Calculated properties

Calculations on AgGa2VO6 (space group C2/c, No. 15) with HSE06 hybrid DFT yield a computed direct band gap of 3.74 eV and a computed E_gap with SO coupling of 3.71 eV.
With HSE06 hybrid DFT, we obtain for melilite-type Sr2ZnGe2OS6 a computed direct band gap of 3.64 eV and a computed E_gap with SO coupling of 3.59 eV. In experiments on it, the band gap is 3.3 eV (tetragonal).
Calculations on BiCuP2Se6 (space group R-3, No. 148) with HSE06 hybrid DFT yield a computed direct band gap of 2.17 eV, a computed E_gap with SO coupling of 1.62 eV and a computed minimum vertical band gap in the presence of SOC of 1.80 eV. Experimentally, BiCuP2Se6 (P-31c) has a band gap of 1.2 eV (powder, 295 K, diffuse reflectance).
With HSE06 hybrid DFT, we obtain for YCuSnSe3 (space group P21/m, No. 11) a computed direct band gap of 2.13 eV, a computed E_gap with SO coupling of 1.81 eV and a computed minimum vertical band gap in the presence of SOC of 2.06 eV.
Calculations on Sr6N3I2Cl (space group P-3m1) with r2SCAN+rVV10 yield a computed direct band gap of 2.18 eV and a computed E_gap with SO coupling of 2.17 eV.
With HSE06 hybrid DFT, we obtain for NiH2P2O6·6H2O (space group P21/c) a computed direct band gap of 6.52 eV.
Calculations on Pb3In2Br8 (space group C2/m, No. 12) with HSE06 hybrid DFT yield a computed direct band gap of 2.92 eV, a computed E_gap with SO coupling of 2.47 eV and a computed minimum vertical band gap in the presence of SOC of 2.47 eV.
With HSE06 hybrid DFT, we obtain for trichloroethane (space group Pnma, No. 62) a computed direct band gap of 6.11 eV and a computed E_gap with SO coupling of 6.11 eV.
Calculations on Sr7W4O19 (space group C2/m) with HSE06 hybrid DFT yield a computed direct band gap of 4.24 eV, a computed E_gap with SO coupling of 4.19 eV and a computed minimum vertical band gap in the presence of SOC of 4.20 eV.
Calculations on BaCaZr2O6 (space group P4/mmm, No. 123) with HSE06 hybrid DFT yield a computed direct band gap of 5.17 eV and a computed E_gap with SO coupling of 4.75 eV.
With HSE06 hybrid DFT, we obtain for Na2Ag2TiS4 (space group I-42m, No. 121) a computed direct band gap of 2.84 eV and a computed E_gap with SO coupling of 2.71 eV.
With HSE06 hybrid DFT, we obtain for LuAg2ScO4 (space group P-3m1) a computed direct band gap of 4.09 eV and a computed E_gap with SO coupling of 3.49 eV.
With r2SCAN meta-GGA, we obtain for LiAg2PS4 (space group I-4, No. 82) a computed direct band gap of 2.45 eV.
Calculations on CsK2AgCl4 (space group Cmcm, No. 63) with r2SCAN+rVV10 yield a computed direct band gap of 3.80 eV.
Calculations on RbIrPoO6 (space group P312, No. 149) with HSE06 hybrid DFT yield a computed direct band gap of 0.91 eV.
With r2SCAN meta-GGA, we obtain for Ra3Cu2H8 (space group R-3m) a computed direct band gap of 2.42 eV and a computed E_gap with SO coupling of 2.13 eV.
Calculations on K5NaO2Cl2 (space group Amm2, No. 38) with HSE06 hybrid DFT yield a computed direct band gap of 2.65 eV and a computed E_gap with SO coupling of 2.65 eV.
With HSE06 hybrid DFT, we obtain for La2AgP2O (space group C2/m, No. 12) a computed direct band gap of 0.64 eV and a computed E_gap with SO coupling of 0.56 eV.
Calculations on Li2Ba2SbAs (space group P-6m2, No. 187) with HSE06 hybrid DFT yield a computed direct band gap of 1.42 eV, a computed E_gap with SO coupling of 1.16 eV and a computed minimum vertical band gap in the presence of SOC of 1.24 eV.
With HSE06 hybrid DFT, we obtain for (NO2)AsF6 (space group C2/m) a computed direct band gap of 6.01 eV and a computed E_gap with SO coupling of 5.97 eV.
Calculations on C16H32N4O8S2 (space group P-1, No. 2) with HSE06 hybrid DFT yield a computed direct band gap of 4.09 eV and a computed E_gap with SO coupling of 4.09 eV.
Calculations on RbTl3Np2Se6 (space group C2/m, No. 12) with HSE06 hybrid DFT yield a computed direct band gap of 1.09 eV.
With HSE06 hybrid DFT, we obtain for Tl3Er3PaS8 (space group R-3m, No. 166) (remark: 4f levels left out) a computed direct band gap of 1.84 eV.
With HSE06 hybrid DFT, we obtain for ZnICl (space group Cmmm) a computed direct band gap of 4.30 eV, a computed E_gap with SO coupling of 4.07 eV and a computed minimum vertical band gap in the presence of SOC of 4.07 eV.